face-centered cubic Ti
functional: MEAM (force field)
bulk modulus: 109 GPa
observed: Ti (hcp alpha phase, P63/mmc): bulk modulus 114 GPa (compression experiment)

InBP2 [R3m], (11-20) surface, 5.4 Å film
functional: PBEsol
ionization potential: 4.29 eV

PdPt5ZnAl [I2_12_12_1, No. 24]
functional: PBEsol
mean distance from Pd to its 12 nearest neighbours: 2.736 Å

Ge2SiC3 [Cm, No. 8], neutral antisite Si on the C sublattice (site 3 of 3), 36-site supercell
functional: HSE06@PBE
calculated widest gap near the Fermi level: 0.761 eV
calculated gap between filled and empty levels: 0.761 eV

ZnO [P42/mnm], Cu substituting for Zn, 25% Cu
functional: HSEsol
calculated widest gap near the Fermi level: 1.464 eV
calculated gap between filled and empty levels: 1.464 eV
net spin moment of the cell: 0.999 μB
largest spin moment on one atom: 0.806 μB
observed: undoped ZnO (wurtzite, P63mc): band gap 3.37 eV (bulk)

ordered In0.5Ga0.5Te [Pm, No. 6], freestanding sheet, 1L
functional: r²SCAN+rVV10
electron affinity: 3.87 eV

Be2GaTi3 [P-3m1, No. 164]
functional: PBEsol
energy of formation: -0.22 eV per atom

fergusonite YNbO4 [C2/c, No. 15], neutral antisite Y on the Nb sublattice, 24-atom host supercell, chemical potentials taken from the elemental phases
functional: PBEsol
defect formation energy: 3.65 eV

hcp Hf [P6_3/mmc, No. 194]
functional: PBEsol
density of states within about 0.4 eV of the Fermi level: 0.886 states/eV per atom

PdAuSn8 [C2, No. 5], Sb incorporated on the Sn sublattice (site 2 of 2), 1-in-24 replacement
functional: PBE
remark: doubtful: it includes the strain energy of another functional's geometry
substitution energy: 0.17 eV

Cu2S [I4_1/amd, No. 141]
functional: LDA
density of states within about 0.4 eV of the Fermi level: 0.081 states/eV per atom

CuGaAl [F-43m], neutral Ga vacancy, 24-atom cell, from the pure elements
functional: PBE
remark: doubtful: it includes the strain energy of another functional's geometry
defect formation energy: 1.54 eV

AlB2As2P [P3m1, No. 156], neutral antisite B on the Al sublattice (site 2 of 2), 48-atom host supercell, chemical potentials taken from the elemental phases
functional: PBEsol
defect formation energy: 0.27 eV

Co2Ni3Cu [Cm, No. 8]
functional: PBEsol
net moment: 0.89 μB per atom

Sc2BiSbSe4Te2 [Cm], sheet, 2 layers
functional: vdW-DF-cx
remark: doubtful
work function: 3.35 eV

Al3PAs2 (11-20) surface [P3m1, No. 156], 4.0 Å thick film
functional: r2SCAN
remark: doubtful: it includes the strain energy of another functional's geometry
surface energy: 0.72 J/m²